DFT results

When bütschliite K2Ca(CO3)2 is calculated with r2SCAN, the compression modulus is 53 GPa. In experiments on it, the bulk modulus is 48.8 GPa (single crystal, 298 K, single-crystal synchrotron XRD in helium to 6 GPa). We ran LDA on orthorhombic nickel monosilicide in Pnma and found that its compression modulus is 195 GPa. In the lab, it shows a bulk modulus of 165 GPa (powder, 300 K, synchrotron X-ray diffraction in a diamond anvil cell). We ran BLYP on cesium silver bismuth bromide double perovskite and found that its compression modulus is 16 GPa. As measured, it has a bulk modulus of 27.3 GPa. We ran HSE06, Reuss's bound, as under hydrostatic pressure on O'3-NaNiO2 in C2/m and found that its compression modulus is 122 GPa. Experimentally, it has a bulk modulus of 119.6 GPa (monoclinic Jahn-Teller distorted layered, 290 K, high-pressure neutron powder diffraction). When Re2P in Pnma (based on the r2SCAN crystal structure) is calculated with RPA, the compression modulus is 313 GPa. Measurements on it find a bulk modulus of 304 GPa (powder). We ran r2SCAN+rVV10 on Be4Si2O7(OH)2 in Cmc21 and found that its compression modulus is 75 GPa. As measured, Be4Si2O7(OH)2 (Cmc21) has a bulk modulus of 70 GPa (bertrandite, single crystal, isothermal, static compression). We ran r2SCAN+rVV10 on calcite calcium carbonate in R-3c and found that its compression modulus is 87 GPa. As measured, CaCO3 (R-3c) has a bulk modulus of 74.8 GPa (calcite, isotropic polycrystalline average). We ran rev-vdW-DF2 on diiron arsenide (Fe2As) in P4/nmm and found that its compression modulus is 154 GPa. As measured, it has a bulk modulus of 168.6 GPa (high-pressure synchrotron X-ray diffraction). We ran BLYP on pyrite-type platinum diarsenide and found that its compression modulus is 108 GPa. Experiment gives it a bulk modulus of 224 GPa (cubic pyrite, powder, synchrotron X-ray diffraction in diamond anvil cell). We ran HSE06+D3 on YCu2 in Imma and found that its compression modulus is 93 GPa. We ran r2SCAN on γ-titanium aluminide and found that its compression modulus is 114 GPa. In experiments on TiAl (γ, P4/mmm), the bulk modulus is 111 GPa. We ran AM05 on B1 sodium iodide and found that its compression modulus is 14 GPa. As measured, it has a bulk modulus of 14.5 GPa. When α-tin selenide in Pnma is calculated with r2SCAN+rVV10, the compression modulus is 31 GPa. In experiments on it, the bulk modulus is 31.1 GPa (alpha-SnSe, GeS type, orthorhombic Pnma, synchrotron powder XRD in DAC). When infinite-layer LaNiO2 is calculated with r2SCAN+D3, the compression modulus is 164 GPa. We ran r2SCAN+D4 on dimorphite (tetraarsenic trisulfide) in Pnma and found that its compression modulus is 10 GPa. In the lab, it shows a bulk modulus of 17 GPa (dimorphite, static compression). When scheelite-type barium tungstate in I4_1/a is calculated with vdW-DF-cx, under hydrostatic pressure, the compression modulus is 62 GPa. As measured, BaWO4 (I41/a) has a bulk modulus of 57 GPa. When malayaite (CaSnSiO5) is calculated with BEEF-vdW, Reuss's bound, as under hydrostatic pressure, the compression modulus is 103 GPa. When perovskite KNiF3 in Pm-3m is calculated with rVV10, the compression modulus is 84 GPa. In experiments on KNiF3 (Pm-3m), the bulk modulus is 83.41 GPa (perovskite, 298 K, isothermal, ultrasonic pulse). When potassium magnesium carbonate (K2Mg(CO3)2) in R-3m is calculated with revPBE, Reuss's bound, as under hydrostatic pressure, the compression modulus is 27 GPa. In experiments on it, the bulk modulus is 57 GPa (single crystal, synchrotron single-crystal XRD in a diamond-anvil cell). When tetragonal magnesium fluoride is calculated with r2SCAN, Reuss's bound at 300 K, the compression modulus is 99 GPa. In the lab, MgF2 (P42/mnm) shows a bulk modulus of 100.99 GPa (rutile, single crystal, 298 K, adiabatic, Hill average from single-crystal constants, ultrasonic pulse). When Y-123 (yttrium barium copper oxide) is calculated with revPBE+D3, Reuss's bound, as under hydrostatic pressure, the compression modulus is 113 GPa. When it is measured, the bulk modulus is 72.5 GPa (200 K, bulk YBCO with microcracks). We ran HSE06+D3 on forsterite (magnesium orthosilicate) in Pnma and found that its compression modulus is 140 GPa. When Mg2SiO4 (Pnma) is measured, the bulk modulus is 128 GPa (forsterite, adiabatic). We ran rev-vdW-DF2 on Ta4AlC3 in P63/mmc and found that its compression modulus is 242 GPa. When it is measured, the bulk modulus is 261 GPa (high-pressure X-ray diffraction). We ran PET-OMat, Reuss's bound at 300 K, on a structure that the potential relaxed and DFT didn't on NaVSi2O6 pyroxene and found that its compression modulus is 112 GPa. As measured, it has a bulk modulus of 114.7 GPa (single crystal, single-crystal XRD in diamond-anvil cell to 11 GPa).